DFT results

[r2SCAN] W6Cu7 in R-3m, +2% uniaxial strain along [1-100]: average volume per atom = 13 Å³ per atom
[CHGNet 0.3.0 (machine-learned potential)] MoWN4 in P-6m2, (11-20) biaxial strain, ε = +3%: average volume per atom = 10 Å³ per atom
[r2SCAN] TaTiNb4Ge4 in P4/m, (110) biaxial strain, ε = +2.25%: average volume per atom = 17 Å³ per atom
[LDA] LiPd2Zn in Fm-3m: average volume per atom = 13 Å³ per atom
[r²SCAN+D3(BJ)] Na4SrTe2F2 in P4/mmm, at 4 GPa: average volume per atom = 24 Å³ per atom
[r2SCAN] PbMgSSe in R3m, at 2 GPa: average volume per atom = 23 Å³ per atom
[HSE06] lithium aluminum disulfide in R3m: average volume per atom = 17 Å³ per atom
[BLYP] PdNiSn4 in P4/mmm, +2.25% [001] uniaxial strain: average volume per atom = 24 Å³ per atom
[rev-vdW-DF2] TiW2S8 in P-3m1: average volume per atom = 24 Å³ per atom
[PBEsol] WPt7 in I4/mmm: average volume per atom = 15 Å³ per atom
[EAM (force field)] Co2Pt3Ni2 in R3m: average volume per atom = 13 Å³ per atom
[PET-MAD-S 1.6 (machine-learned potential)] C54 titanium digermanide in Fddd, +1.5% [010] uniaxial strain: average volume per atom = 16 Å³ per atom; vs lab value: unstrained TiGe2 (Fddd): volume = 15.97 Å³/atom (diffraction)